| Formula | Symmetry | Case | Theory | Remark | Result | experiment |
|---|---|---|---|---|---|---|
| CsCl-type MgSc | - | - | DFT-PBEsol | - | electron-phonon coupling constant λ 0.334; electrons' mean free path at 300 K 4.207 nm | - |
| AlB2-type YB2 | P6/mmm | - | DFT-PBEsol | - | density 5.173 g/cm³; mean distance to the nearest neighbour 2.156 Å; lattice constant a 3.272 Å; lattice constant c 3.826 Å; mean distance from the Y site to its 12 nearest neighbours 2.689 Å | density 5.07 g/cm³ (AlB2 type, calculated from lattice constants, X-ray density), a = 3.298 Å (AlB2 type) |
| NbW$_{2}$ | No. 139 | - | DFT-PBEsol | without LO-TO splitting | top optical phonon 252 cm-1 | - |
| GaAuPdSn | No. 156 | - | DFT-PBE | - | density of states within about 0.2 eV of the Fermi level 0.419 states/eV per atom; mean Fermi velocity 8.954 10⁵ m/s | - |
| TiTa2Ru3 | P4/mmm | - | r2SCAN+SOC | - | density of states within about 0.2 eV of the Fermi level 0.857 states/eV per atom | - |
| α-WC | - | - | DFT (r2SCAN) | - | volume 10.4 Å³/atom | volume 10.38 Å³/atom (diffraction) |
| KMgH$_{3}$ | No. 221 | - | PET-MAD-S 1.6 (machine-learned potential) | - | volume 12.6 Å³/atom | volume 13.04 Å³/atom (diffraction) |
| ZrS | No. 129 | - | DFT (LDA) | doubtful | mean Fermi velocity 5.069 10⁵ m/s | - |
| ordered Na$_{0.75}$Li$_{1.25}$O | No. 215 | - | DFT (LDA) | - | energy of formation -1.77 eV/atom | - |
| NbRuGe$_{2}$ | No. 119 | - | DFT-PBEsol | - | computed band gap 0.00 eV | - |
| YScAl2N4 | P4mm | - | DFT (r2SCAN) | - | hole mass (harmonic mean over directions) 0.391 m_e | - |
| hexagonal Na$_{3}$P | No. 194 | - | DFT-PBE | - | mean electron mass 0.08 m_e | - |
| rock-salt LaS | No. 225 | biaxial ε$_{∥}$ = -1.6%, (001) plane | DFT-PBEsol | - | volume 23.8 Å³/atom | unstrained LaS (Fm-3m): volume 25.08 Å³/atom (diffraction) |
| NbO | Pm-3m | - | DFT-PBEsol | - | volume 12.3 Å³/atom | volume 12.44 Å³/atom (diffraction) |
| beta-cristobalite SiO$_{2}$ | No. 122 | biaxial ε$_{∥}$ = +2.25%, (001) plane | PBE+D3(BJ) | - | volume 13.9 Å³/atom | unstrained SiO2 (P3121): volume 12.58 Å³/atom (diffraction) |
| Al4PSb3 | R3m | - | r2SCAN+rVV10 | doubtful: it includes the strain energy of another functional's geometry | energy of formation -0.28 eV/atom | - |
| NaZnSb | No. 129 | biaxial ε$_{∥}$ = -1%, (001) plane | DFT-PBEsol | - | resistivity times mean free path, ρλ (along c) 365.1 10⁻¹⁶ Ω m²; energy relative to the unstrained cell 1.038 meV/atom; mean in-plane stress, positive in tension -0.794 GPa | - |
| BeZnS2 | P63mc | - | revTPSS | doubtful: it includes the strain energy of another functional's geometry | energy of formation -0.86 eV/atom | - |
| Ga$_{2}$AlNAs$_{2}$ | No. 119 | - | PET-OMat-S (machine-learned potential) | - | shear modulus (Hill average) 46.26 GPa; Young's modulus (Hill average) 116.8 GPa; elastic constant C11 158.4 GPa; elastic constant C12 32.37 GPa; elastic constant C13 58.56 GPa; elastic constant C33 120.7 GPa | - |
| full-Heusler LuNi$_{2}$Sn | - | - | AM05 | doubtful: it includes the strain energy of another functional's geometry | energy of formation -0.48 eV/atom | - |
| ordered Sn$_{0.5}$Ge$_{0.5}$O$_{2}$ | No. 65 | - | DFT-PBEsol | - | energy of formation -1.74 eV/atom | - |
| rock-salt LiCl | - | biaxial ε$_{∥}$ = +3.6%, (001) plane | GW (G0W0@LDA) | - | computed smallest direct gap 8.851 eV | unstrained LiCl (Fm-3m): band gap 9.4 eV |
| ordered Mg$_{0.5}$Hg$_{0.5}$S | No. 115 | - | PBE+D3 | without LO-TO splitting | top optical phonon 371 cm-1 | - |
| NbWMo$_{2}$ | No. 225 | - | WC | - | density of states within about 0.2 eV of the Fermi level 0.493 states/eV per atom; mean Fermi velocity 6.931 10⁵ m/s | - |